1. rhombohedral Hf2Se3 (R-3): rVV10 calculated band-gap energy 0.00 eV
2. hexagonal RbZrBr3 (P6_3/mmc): MN15-L calculated band-gap energy 0.00 eV
3. monoclinic In3PSb2 (Cm): HSE06 hybrid DFT calculated band-gap energy 0.00 eV
4. tetragonal NdSBr (P4/nmm): HSE06+SOC calculated band-gap energy 1.53 eV
5. monoclinic TaPd7 (C2/m): WC calculated band-gap energy 0.00 eV
6. MoSbF6 (R-3), on the lattice of MoBiF6: HSE06 hybrid DFT calculated band-gap energy 3.47 eV
7. tetragonal Cs3TiF6 (I4/mmm): SCAN calculated band-gap energy 0.00 eV
8. monoclinic diarsenic tritelluride, applied [001]–[010] shear of +4.5%: M06-2X calculated band-gap energy 2.39 eV; vs experimental value: unstrained As2Te3 (monoclinic, C2/m): band gap 1.0 eV (0 K)
9. monoclinic PdNi2SnIn6 (Pm): r2SCAN meta-GGA calculated band-gap energy 0.00 eV
10. monoclinic RhTeCl (C2/m), applied [001]–[010] shear of +1.2%: HLE17 calculated band-gap energy 1.10 eV; vs experimental value: unstrained RhTeCl (C2/m): band gap 0.7 eV (295 K, transmission EELS excitation onset)
11. rhombohedral bismuthyl fluoride (R-3m): r2SCAN meta-GGA calculated band-gap energy 3.47 eV; vs experimental value: BiOF (P4/nmm): band gap 3.93 eV (powder, diffuse reflectance)
12. monoclinic plutonium (P2_1/m): PBEsol+SOC (remark: doubtful) calculated band-gap energy 0.00 eV; vs experimental value: Pu (phase not stated): band gap 0 eV (metallic, no gap)
13. PtNi4Al5 (P4/m): rSCAN calculated band-gap energy 0.00 eV
14. rhombohedral B6Sb (R-3m): HSE06@PBE calculated band-gap energy 2.85 eV
15. trigonal Ti3IrCo2 (P-3m1), +2% strain applied along the [1-100] axis: r2SCAN meta-GGA calculated band-gap energy 0.00 eV
16. KTmS2 (R-3m): HSE06 hybrid DFT (remark: doubtful) calculated band-gap energy 2.98 eV
17. trigonal SnTi3Se6Te2 (P3m1), at p = 4.5 GPa: HSE06 hybrid DFT calculated band-gap energy 0.00 eV
18. triclinic C31H27NO (P1), (100)-plane biaxial strain: +1.2%: DD-RSH-CAM calculated band-gap energy 4.30 eV
19. Y6As5S (C2/m): DFT (PBEsol) calculated band-gap energy 0.00 eV
20. tetragonal BeZnO2 (I-42d): DD-r2SCANH calculated band-gap energy 5.79 eV
21. orthorhombic dialuminium titanium pentaoxide (Pnnm): DFT-LDA calculated band-gap energy 3.72 eV
22. Rh7In (Fm-3m): r2SCAN meta-GGA calculated band-gap energy 0.00 eV
23. Hg2Zn3S5 (R3m), -3% uniaxial strain along [1-100], other dimensions held: DFT (PBEsol) calculated band-gap energy 0.49 eV
24. trigonal In4Sb (P-3m1): DFT (PBEsol) calculated band-gap energy 0.00 eV